Computed values

crystal & space group & system & theory & remark & result & expt. \\
\hline
C$_{10}$H$_{14}$O$_{4}$Pt & P-1 & pressurized to 1.5 GPa & HSE12 & - & conduction-band effective mass 2.34 m_0 & - \\
PdAl2 & Fm-3m & at 8 GPa & r2SCAN & - & calculated E$_{gap}$ 0.00 eV & - \\
SrRh2SiGe & P4/nmm & - & PET-MAD-S 1.6 (machine-learned potential) & - & formation energy from the elements -0.84 eV per atom & - \\
antiperovskite La3InN & Pm-3m & +3% biaxial strain in the (001) plane & PBEsol & without LO-TO splitting & highest phonon wavenumber at q = 0 (without LO–TO splitting) 338 cm^-1 & - \\
Ga$_{3}$Fe$_{4}$Ge & R3 & - & optPBE-vdW & - & average DOS within approximately ±0.2 eV of the Fermi level 0.838 states/eV per atom; spin polarisation near the Fermi level -47.61 %; largest on-site spin moment 1.805 μB & - \\
Sn$_{3}$Mg$_{4}$GeAs$_{8}$ & P1 & - & TPSS & - & calculated E$_{g}$^dir 0.819 eV & - \\
eta2-CuAl & - & ε$_{biax}$ = +0.75% in the (001) plane & r2SCAN & - & V/N 13.8 Å³ per atom & unstrained CuAl (C2/m): volume 14.03 Å³/atom (diffraction) \\
Nb$_{2}$FeCa$_{3}$O$_{9}$ & P-3m1 & - & LDA & doubtful: the run may have ended in a false, metastable or unconverged electronic or spin state & average DOS within approximately ±0.4 eV of the Fermi level 0.169 states/eV per atom; spin polarisation near the Fermi level -77.06 %; largest on-site spin moment 3.571 μB & - \\
Bi$_{2}$Ba$_{5}$O$_{2}$ & P4/mmm & - & HSE06 & - & calculated E$_{g}$^dir 0.772 eV & - \\
RbLaS2 & R-3m & - & WC & - & calculated E$_{g}$^dir 2.760 eV & - \\
CuNi$_{2}$Se$_{6}$ & C2/m & -2% axial strain in the [010] direction & r2SCAN & doubtful: it relaxed to a cell whose proportions differ from the given one's by over 8% & average DOS within approximately ±0.2 eV of the Fermi level 0.429 states/eV per atom; E(ε) − E(0) 2.910 meV/atom; applied uniaxial stress (σ > 0 for tension) -2.437 GPa & - \\
C$_{3}$Si & Pmma & - & r2SCAN+rVV10 & doubtful: it includes the strain energy of another functional's geometry & formation energy from the elements 0.39 eV per atom & - \\
MoNbTe$_{4}$ & Amm2 & - & r2SCAN+rVV10 & - & calculated E$_{gap}$ 0.00 eV & - \\
C$_{6}$H$_{6}$In$_{2}$F$_{2}$O$_{4}$ & P-1 & pressurized to 1 GPa & HSE06+D3 & - & calculated E$_{g}$^dir 4.394 eV & - \\
KBrF$_{6}$ & R-3m & - & LDA & - & calculated E$_{gap}$ 3.75 eV & - \\
GaAlNp & P6/mmm & ε$_{biax}$ = +1.2% in the (0001) plane & PET-OMat-S (machine-learned potential) & - & E(ε) − E(0) 2.481 meV/atom; average in-plane normal stress (+ tensile, − compressive) 1.747 GPa & - \\
Al$_{2}$Rh$_{3}$Fe & P4/mmm & biaxially strained by -2.4% in the (001) plane, cell otherwise fixed & PET-OMat-S (machine-learned potential) & - & E(ε) − E(0) 20.19 meV/atom; average in-plane normal stress (+ tensile, − compressive) -10.18 GPa & - \\
Ce2MnIr4As3 & P-4m2 & - & MACE-MPA-0 (machine-learned potential) & not the ground state; without LO-TO splitting & highest phonon wavenumber at q = 0 (without LO–TO splitting) 255 cm^-1 & - \\
URuAl5 & P4/mmm & - & optB86b-vdW & not the ground state & magnetization M 0.24 μ_B/atom & - \\
WTiZr$_{2}$N$_{4}$ & C2/m & - & SevenNet-l3i5 (machine-learned potential) & - & formation energy from the elements -1.23 eV per atom & - \\
FeIrCaP$_{2}$ & I-4m2 & - & r2SCAN & - & average DOS within approximately ±0.2 eV of the Fermi level 0.316 states/eV per atom; shear modulus (VRH average) 90.25 GPa; VRH Young's modulus 215.9 GPa; elastic constant C$_{11}$ 304.9 GPa; elastic constant C$_{12}$ 109.3 GPa; elastic constant C$_{13}$ 63.76 GPa & - \\
SnMnInTlI$_{6}$ & R3 & - & LDA & - & V/N 36.4 Å³ per atom & - \\
MoNb$_{5}$C$_{3}$N$_{3}$ & P3m1 & - & PET-OMat-S (machine-learned potential) & - & bulk modulus B$_{0}$ 297 GPa & - \\
Cr$_{2}$CuS$_{4}$ & I4$_{1}$/amd & biaxially strained by +2% in the (001) plane, cell otherwise fixed & PBEsol & doubtful & E(ε) − E(0) 8.593 meV/atom & - \\